{"compound": "LaAlSe₃", "space_group": "Pm-3m", "method": "LDA", "volume per atom [A^3/atom]": 23}
{"compound": "CsRbBr2I4", "space_group": "R-3m", "method": "HSE06", "volume per atom [A^3/atom]": 47}
{"compound": "Sr2PtNiO6", "space_group": "R-3", "system": "-1% biaxial strain in the (11-20) plane", "method": "PBEsol", "volume per atom [A^3/atom]": 12}
{"compound": "SrCaZnP₂", "space_group": "Cmc2₁", "system": "under biaxial strain of -1% in the (001) plane", "method": "PET-OMat-S+D3(BJ) (machine-learned potential)", "volume per atom [A^3/atom]": 22}
{"compound": "PdPt₄Ni₃", "space_group": "I4/mmm", "method": "r2SCAN", "volume per atom [A^3/atom]": 14}
{"compound": "Sr6AgPt", "space_group": "P-3", "method": "PET-OMat-S (machine-learned potential)", "volume per atom [A^3/atom]": 45}
{"compound": "delta-SnAu", "space_group": "P63/mmc", "observed": "volume 22.35 Å³/atom (diffraction)", "method": "PBEsol", "volume per atom [A^3/atom]": 23}
{"compound": "W₂Pt₄CuNi", "space_group": "P4/nmm", "method": "r2SCAN", "volume per atom [A^3/atom]": 14}
{"compound": "Zr₄N₃", "space_group": "R3m", "system": "under biaxial strain of -0.8% in the (0001) plane", "method": "PBEsol", "volume per atom [A^3/atom]": 13}
{"compound": "V₄N", "space_group": "Pm-3m", "system": "under biaxial strain of -0.5% in the (110) plane", "method": "r2SCAN", "volume per atom [A^3/atom]": 12}
{"compound": "Sn3Ti3C4Ge2", "space_group": "P3m1", "system": "at 1 GPa", "method": "r2SCAN", "volume per atom [A^3/atom]": 17}
{"compound": "CoNi₂Al", "space_group": "P4/mmm", "method": "PBEsol", "volume per atom [A^3/atom]": 11}
{"compound": "AgNiCuAl", "space_group": "Pmmm", "method": "PBEsol", "volume per atom [A^3/atom]": 13}
{"compound": "LaY₂Zn₆Al₆", "space_group": "Fmmm", "method": "r2SCAN", "volume per atom [A^3/atom]": 19}
{"compound": "ordered Mg₀.₄Hg₀.₆Te", "space_group": "I-4m2", "method": "r2SCAN", "volume per atom [A^3/atom]": 35}
{"compound": "ordered BaSn₀.₅Ge₀.₅O₃", "space_group": "P4/mmm", "method": "SevenNet-l3i5 (machine-learned potential)", "volume per atom [A^3/atom]": 14}
{"compound": "Mn₂Ga₃", "space_group": "P4/m", "system": "moments aligned ferromagnetically", "method": "PBEsol", "volume per atom [A^3/atom]": 13}
{"compound": "C36H32O4", "space_group": "P-1", "system": "at 3 GPa", "observed": "C36H32O4 (P-1) at ambient pressure: volume 9.74 Å³/atom (293 K, diffraction)", "method": "r²SCAN+D3(BJ)", "volume per atom [A^3/atom]": 8}
{"compound": "W4MoN5", "space_group": "P-6m2", "system": "-1% biaxial strain in the (11-20) plane", "method": "PET-OMat-S (machine-learned potential)", "volume per atom [A^3/atom]": 10}
{"compound": "Mn2Fe5Co", "space_group": "P3m1", "method": "r2SCAN", "remark": "doubtful: a missing or small moment may come from starting with too little spin, or none", "volume per atom [A^3/atom]": 10}
{"compound": "CdInGaGeN4", "space_group": "I-4", "system": "-2% uniaxial strain along [100]", "method": "HSE06", "volume per atom [A^3/atom]": 13}
{"compound": "V₅RuSi₂", "space_group": "P-4m2", "method": "PBEsol", "volume per atom [A^3/atom]": 12}
{"compound": "Gd4BiSbS4", "space_group": "P4/mmm", "method": "PBEsol", "volume per atom [A^3/atom]": 26}
{"compound": "Ba₂PbScTi₂O₉", "space_group": "P-3m1", "method": "r2SCAN", "volume per atom [A^3/atom]": 13}
{"compound": "Ti₄AgAl₅", "space_group": "P4/mmm", "system": "uniaxial strain ε = +1.6% along [001]", "method": "r2SCAN", "volume per atom [A^3/atom]": 16}
{"compound": "A15 Nb₃Ir", "observed": "volume 16.92 Å³/atom (diffraction)", "method": "MACE-MPA-0 (machine-learned potential)", "volume per atom [A^3/atom]": 17}
{"compound": "Ba5Mg6", "space_group": "P-6m2", "method": "SCAN+rVV10", "volume per atom [A^3/atom]": 39}
{"compound": "Pt3Al", "space_group": "Pm-3m", "system": "+1.6% biaxial strain in the (110) plane", "method": "PBEsol", "volume per atom [A^3/atom]": 15}
{"compound": "Zr4Ti4CdAg3", "space_group": "I4mm", "method": "HSE06", "volume per atom [A^3/atom]": 19}
{"compound": "Zr₃S₄Te₂", "space_group": "P3m1", "system": "1.5 GPa", "method": "rev-vdW-DF2", "volume per atom [A^3/atom]": 24}
{"compound": "C₆H₁₂Se₂", "space_group": "P-1", "method": "rVV10", "volume per atom [A^3/atom]": 10}
{"compound": "Pb₃SnSe₂Te₂", "space_group": "P4/mmm", "system": "uniaxial strain ε = +1.5% along [110]", "method": "PET-OMat-S (machine-learned potential)", "volume per atom [A^3/atom]": 33}